Compound  Space group  System  Method  Volume [Å³/atom]  experiment
KSi$_{3}$As$_{3}$  Pbam, no. 55  -  r²SCAN  25.6  -
Si$_{2}$BP  I$\bar{4}$2d, no. 122  -  r²SCAN+rVV10  15.1  -
orthorhombic W$_{2}$C  -  -  PBEsol  12.3  -
NiNa$_{2}$Se$_{2}$  Cmc2$_{1}$, no. 36  -  r²SCAN  21.2  -
SnRb$_{2}$O$_{2}$  P$\bar{1}$, no. 2  -  r²SCAN+rVV10  23.9  SnRb2O2 (P212121): volume 24.10 Å³/atom (diffraction)
AlGaAsP  Cc, no. 9  -  r²SCAN  21.6  -
CoZr$_{2}$P  P2$_{1}$/m, no. 11  -  r²SCAN  16.7  -
V$_{5}$TaC$_{3}$  C2/m, no. 12  -  r²SCAN  11.6  -
Mg8V5O16  P1  -  r²SCAN  10.1  -
HgCs$_{2}$SiTe$_{4}$  I$\bar{4}$2m, no. 121  -  r²SCAN+rVV10  37.5  -
SiICl$_{2}$  P$\bar{1}$, no. 2  -  rev-vdW-DF2  33.1  -
BeZr  Cmcm, no. 63  -  r²SCAN  16.2  -
SrAg8Ga4  I4/mmm  -  r²SCAN  18.2  -
FeLi$_{3}$SiO$_{5}$  Pna2$_{1}$, no. 33  -  r²SCAN+U  10.3  -
antifluorite Na$_{2}$O  -  NM calculation  r²SCAN  13.8  Na2O (Fm-3m): volume 14.25 Å³/atom (diffraction)
Cu4Te3S  Pmn21  -  r²SCAN+rVV10  22.3  -
Be$_{15}$Cu$_{2}$Ti$_{2}$  R$\bar{3}$m, no. 166  -  r²SCAN  9.2  -
ZnCu$_{2}$SiS$_{4}$  Pc, no. 7  -  r²SCAN  17.9  ZnCu2SiS4 (Pmn21): volume 18.26 Å³/atom (296 K, diffraction)
ThAg$_{2}$Tl$_{2}$Se$_{4}$  C2/m, no. 12  -  r²SCAN  27.4  -
MoNd$_{2}$Te$_{4}$O$_{14}$  P$\bar{1}$, no. 2  -  r²SCAN+rVV10  15.6  volume 15.83 Å³/atom (293 K, diffraction)
VMnFe4Si2  R-3m  -  r²SCAN  10.8  -
Zr$_{3}$SiO  Cmcm, no. 63  -  r²SCAN  16.5  -
GaInZnO$_{4}$  R3m, no. 160  -  r²SCAN  11.6  -
CoGe$_{2}$  I4/mcm, no. 140  -  r²SCAN  13.7  -